Simulation summary

Crystal  Space group  Case  Theory  Remark  Result  lab value
Li<sub>4</sub>Rh<sub>4</sub>PbSi<sub>3</sub>  I4mm, No. 107  -  r2SCAN meta-GGA  -  lowest zone-center optical phonon frequency (negative if imaginary) 75.01 cm^-1  -
ordered Sn<sub>0.1</sub>Ge<sub>0.1</sub>Si<sub>0.8</sub>  R3m, No. 160  -  PET-MAD-S 1.6 (machine-learned potential)  -  V/N 21.7 Å3/atom  -
Ba2Ta2Se2OF2  I4/mmm  -  PBEsol+SOC  -  density of states within about 0.2 eV of the Fermi energy 0.409 states/eV per atom  -
KH2N  P21/m  -  r2SCAN meta-GGA  -  crystallographic density D<sub>x</sub> 1.746 g/cc; ⟨d<sub>NN</sub>⟩ 1.454 angstrom; unit cell dimension a 4.550 angstrom; cell parameter along the b axis 3.753 angstrom; lattice constant c 6.170 angstrom; conventional unit-cell parameter β 95.81 °  density 1.64 g/cm³ (298 K), a = 4.586, b = 3.904, c = 6.223 Å (on the paper's own axes)
CsK4H5  C2/m  -1.5% biaxial strain in the (001) plane  r2SCAN meta-GGA  -  V/N 24.1 Å3/atom  -
double perovskite Ba<sub>2</sub>MgMoO<sub>6</sub>  -  -  r2SCAN meta-GGA  -  calculated band gap E<sub>g</sub> 2.48 eV  band gap 2.7 eV (powder, diffuse reflectance)
ordered K0.5Rb1.5PdH2  #38  -  MACE-MPA-0 (machine-learned potential)  -  formation energy per atom -0.26 eV atom⁻¹  -
AgCuCdSnS<sub>4</sub>  I-4, No. 82  -  PET-OMat-S (machine-learned potential)  -  stiffness matrix element C44 27.04 GPa; ω<sub>max</sub>(Γ) of the simulation cell 298.7 cm^-1; ν<sub>H</sub> 0.348; polycrystalline longitudinal elastic wave velocity v<sub>l</sub> 4.163 km s⁻¹; transverse elastic wave velocity in the polycrystal 2.009 km s⁻¹; Debye temperature from elastic constants 235.1 K  -
CsKRb<sub>2</sub>Mg<sub>4</sub>Bi<sub>4</sub>  I4mm, No. 107  -  r2SCAN meta-GGA  -  V/N 36.3 Å3/atom  -
RuRh<sub>3</sub>  Pmmm, No. 47  -  PET-OMAD-S (machine-learned potential)  -  G<sub>Hill</sub> 189.8 GPa; polycrystalline Young's modulus (Hill) 466.8 GPa; ν<sub>H</sub> 0.230; polycrystalline longitudinal elastic wave velocity v<sub>l</sub> 6.538 km s⁻¹; transverse elastic wave velocity in the polycrystal 3.872 km s⁻¹; Debye temperature from elastic constants 537.0 K  Rh0.75Ru0.25 (alloy, Fm-3m): Debye temperature 396.9 K (calorimetric, from 1.4 to 4.2 K data, low-temperature specific heat)
Ag<sub>4</sub>CuNCl<sub>2</sub>  Immm, No. 71  -  DFT (PBEsol)  -  lowest zone-center optical phonon frequency (negative if imaginary) -62.36 cm^-1  -
SrMo<sub>2</sub>Si<sub>2</sub>C  P4/mmm, No. 123  -  PET-OMAD-S (machine-learned potential)  -  bulk modulus B 141 GPa  -
NiPSe<sub>3</sub>  C2/m, No. 12  +3.6% (001) biaxial strain  r2SCAN+rVV10  not the ground state  highest spin moment of any atom 1.392 μ_B; strain energy 25.84 meV/atom; mean in-plane normal stress in the tension-positive convention 5.002 GPa  -
Na2MnSnSTe3  Cm  -  DFT (PBEsol)  -  lowest zone-center optical phonon frequency (negative if imaginary) 45.64 cm^-1  -
WCo  Pmma  -  PET-MAD-S 1.6 (machine-learned potential)  -  lowest zone-center optical phonon frequency (negative if imaginary) 41.10 cm^-1  -
PNO2F6  C2/m  -  r2SCAN+rVV10  -  formation energy per atom -2.00 eV atom⁻¹  -